DFT results

compound	symmetry	case	functional	result	observed
CoSb2-type RhP$_{2}$	-	-	DFT (r2SCAN)	unit-cell edge length a 5.766 Å; b 5.810 Å; c-axis length 5.858 Å	a = 5.74, b = 5.79, c = 5.83 Å (powder, on the paper's own axes)
high-temperature hexagonal Al$_{2}$BaO$_{4}$	-	lead-for-aluminum substitution, 8.33% Pb doping	optPBE-vdW	net magnetic moment of the simulation cell (spin only) 1.001 Bohr magnetons; maximum site-projected spin moment 0.184 Bohr magnetons	-
Mg12Zn2InGa3	P-6	-	hybrid DFT (HSE06)	formation energy per atom -0.1 eV/atom	-
Ag2Al2SSe3	C2	(100) surface, 10.8 Å film	DFT-PBEsol	electron affinity χ 4.6 eV	-
Ni$_{2}$Ge	P$\bar{6}$2m	arsenic-for-germanium substitution (site 1 of 2), 1 out of 9	PET-OMat-S (machine-learned potential)	ΔE$_{sub}$ 0.1 eV	-
AlIn$_{2}$P$_{3}$	P3m1	-	TASK	calculated largest gap near E$_{F}$ 2.302 eV; calculated gap between the highest occupied and lowest unoccupied levels 2.302 eV	-
Ni$_{8}$PtPd$_{2}$CoB$_{4}$	Cm	-	DFT (r2SCAN)	formation energy per atom -0.2 eV/atom	-
CaBe2Ge2-type Ni$_{2}$CeAs$_{2}$(1 0 0) surface	-	8.3 Å thick film	optPBE-vdW	density of states N(E) averaged over approximately E$_{F}$ ± 0.2 eV 1.807 states/eV per atom	-
Cd2Zn3S4Se	Imm2	(100) surface, 5.9 Å film	DFT (r2SCAN)	ionization potential 6.0 eV	-
NiTiSc(0 0 1) surface	Pnma	14.7 Å thick film	hybrid DFT (HSE06)	calculated electronic band gap 0.0 eV	-
Al$_{5}$InSbAs$_{5}$	Pm	-	DFT-PBEsol	V/N 25 Å^3/atom	-
PtRh$_{8}$	I4/mmm	-	DFT (r2SCAN)	unit-cell edge length a 8.097 Å; c-axis length 3.813 Å; mass density 13.53 g/cm3; mean nearest-neighbour distance 2.670 Å; min. internuclear distance 2.664 Å	-
Bi$_{2}$RhY(1 0 0) surface	P4/nmm	9.0 Å thick film	hybrid DFT (HSE06)	calculated electronic band gap 0.0 eV	-
Cd2YAg	Imm2	-	DFT (LDA)	calculated electronic band gap 0.0 eV	-
Au$_{2}$La	-	thin film exposing the (110) face, t ≈ 8 Å, outermost Au atoms replaced with Ag	hybrid DFT (HSE06)	density of states N(E) averaged over approximately E$_{F}$ ± 0.2 eV 0.638 states/eV per atom	-
In$_{4}$AgMg$_{5}$	P4/mmm	-	PET-OMat-S (machine-learned potential)	bulk modulus B$_{0}$ 45 GPa	-